{"compound": "ordered Cd0.8Hg0.2Te(100) surface", "space_group": "I-4, no. 82", "system": "5.1 Å thick film", "experiment": "bulk Cd0.8Hg0.2Te (alloy, F-43m): band gap 1.05 eV (300 K, optical transmission)", "method": "PBE0@PBE", "calculated lowest direct bandgap [eV]": 3.123}
{"compound": "MoS2", "system": "sheet", "method": "DFT (PBEsol)", "ionization potential (IP) [eV]": 5.97}
{"compound": "C6 Pb1 Si5", "space_group": "Cm, no. 8", "method": "GFN1-xTB (tight binding)", "volume per atom [A^3/atom]": 12.1}
{"compound": "ordered HfGe0.5Si1.5(100) surface", "space_group": "C2, no. 5", "system": "4.4 Å thick film", "method": "DFT (PBEsol)", "D(E) averaged from about 0.2 eV below to about 0.2 eV above E_F [states/eV per atom]": 0.564}
{"compound": "TiMoSeTe3", "space_group": "P3m1", "system": "Sb substituting for Te (site 1 of 3), 1 in 12", "method": "rev-vdW-DF2", "lattice parameter along the a axis [Å]": 3.493, "lattice parameter c [Å]": 13.91, "mean dopant–neighbour distance over the 3 closest atoms [Å]": 2.891, "volume change per atom [%]": -0.964}
{"compound": "Sb1 Zr1(001) surface", "space_group": "P213, no. 198", "system": "5.6 Å thick film", "method": "DFT (PBEsol)", "work function φ [eV]": 4.48}
{"compound": "ZrPtS2Se2", "space_group": "Pm", "system": "sheet, 4 layers", "method": "DFT (PBE)", "calculated lowest direct bandgap [eV]": 0.318}
{"compound": "Hf3NbN4", "space_group": "C2/m", "method": "rVV10", "D(E) averaged from about 0.2 eV below to about 0.2 eV above E_F [states/eV per atom]": 0.329}
{"compound": "beta-Si3N4(0001) surface", "system": "7.3 Å thick film", "method": "DFT (r2SCAN)", "ionization potential (IP) [eV]": 6.02}
{"compound": "ordered In0.375Ga0.375Al0.25P", "space_group": "C2, no. 5", "method": "DFT (PBEsol)", "remark": "doubtful: it includes the strain energy of another functional's geometry", "ΔH_mix relative to Ga3AlP4 (Pmm2) and In3AlP4 (Pmm2) [meV per atom]": 5.128}
{"compound": "WSeTe", "system": "neutral W vacancy in a sheet, 36-atom cell", "method": "revPBE", "remark": "doubtful", "work function φ [eV]": 4.76}
{"compound": "ZnCdSe2", "space_group": "P3m1", "system": "Al substituting for Zn (site 1 of 2), 1 in 8", "method": "DFT (r2SCAN)", "lattice parameter along the a axis [Å]": 4.179, "lattice parameter c [Å]": 13.83, "mean dopant–neighbour distance over the 4 closest atoms [Å]": 2.469, "volume change per atom [%]": 1.457}
{"compound": "W3MoO12", "space_group": "P4", "system": "N substituting for O (site 4 of 6), 8.33% N", "method": "AM05", "total spin magnetic moment of the cell [μB]": 1.007, "highest spin moment of any atom [μB]": 0.497}
{"compound": "ordered In0.25Al0.75As", "space_group": "P-4m2, no. 115", "system": "neutral aluminum vacancy (site 2 of 2), periodic cell with 32 atoms", "method": "DFT (PBE)", "avg. 1NN radial relaxation around the defect (+ outward, − inward) [Å]": -0.064, "maximum displacement of a host atom from its unrelaxed position [Å]": 0.097}
{"compound": "C2 Nb1 Si1", "space_group": "P63mc, no. 186", "system": "tantalum-on-niobium substitution (site 2 of 2), 25% Ta doping", "method": "DFT (r2SCAN)", "D(E) averaged from about 0.4 eV below to about 0.4 eV above E_F [states/eV per atom]": 0.367}
{"compound": "Al2 Ni1 Ru1(110) surface", "space_group": "P4/mmm, no. 123", "system": "10.5 Å thick film", "method": "LDA (VWN)", "remark": "doubtful: it includes the strain energy of another functional's geometry", "surface formation energy [J/m2]": 2.32}
{"compound": "face-centered cubic Pt", "system": "substitutional zinc, 1 out of 27", "method": "DFT (r2SCAN)", "substitutional energy [eV]": -1.62}
{"compound": "m-HfO2", "system": "hydrogen-on-oxygen substitution (3-fold site), 1 out of 16", "method": "DFT (PBE)", "total spin magnetic moment of the cell [μB]": 1, "highest spin moment of any atom [μB]": 0.119}
{"compound": "A15 V3Si", "space_group": "Pm-3n, no. 223", "method": "DFT (PBEsol)", "remark": "doubtful: the average over energy may be far from the value at the Fermi level itself, and can even change the other way", "D(E) averaged from about 0.4 eV below to about 0.4 eV above E_F [states/eV per atom]": 1.171}
{"compound": "ordered HfSi0.5Ge0.5O4", "space_group": "Immm, no. 71", "method": "DFT (PBE)", "directional harmonic mean hole mass ⟨1/m_h*⟩⁻¹ [mₑ]": 1.683}
{"compound": "Cu1 Ir1 Ni2(110) surface", "space_group": "Pmmm, no. 47", "system": "8.5 Å thick film", "method": "DFT (LDA)", "D(E) averaged from about 0.2 eV below to about 0.2 eV above E_F [states/eV per atom]": 1.679, "spin polarization P close to the Fermi level [%]": -14.41, "highest spin moment of any atom [μB]": 0.300}
{"compound": "Hf1 O1 S1(001) surface", "space_group": "P213, no. 198", "system": "8.4 Å thick film", "method": "DFT (PBEsol)", "ionization potential (IP) [eV]": 5.12}
{"compound": "ordered Cd0.5Zn0.5Te", "space_group": "Cm, no. 8", "method": "SevenNet-0+D3(BJ) (machine-learned potential)", "incompressibility [GPa]": 44}
{"compound": "B4 Mo1 Nb1", "space_group": "P6/mmm, no. 191", "method": "SevenNet-l3i5 (machine-learned potential)", "formation enthalpy [eV atom⁻¹]": -0.49}